Simulation summary

compound; space group; system; method; result; measured
lithium metagermanate (Li2GeO3); C2/m, no. 12; -; r2SCAN; formation energy -2.13 eV per atom; -
SiAsH; R-3, no. 148; -; r2SCAN; theoretical band gap 2.37 eV; -
Rb2AgC2N2; P-1, no. 2; gap: HSE06, wavelength: 589, thickness: 500; an independent-particle absorption spectrum with spin-orbit coupling (PBE, with HSE06's shift); absorption coefficient at 589 nm with spin-orbit coupling 0.00 per μm; -
dinickel boride (Ni2B); I4/mcm, no. 140; non-spin-polarized; r2SCAN; volume 8.5 Å³ per atom; Ni2B (I4/mcm): volume 8.82 Å³/atom (diffraction)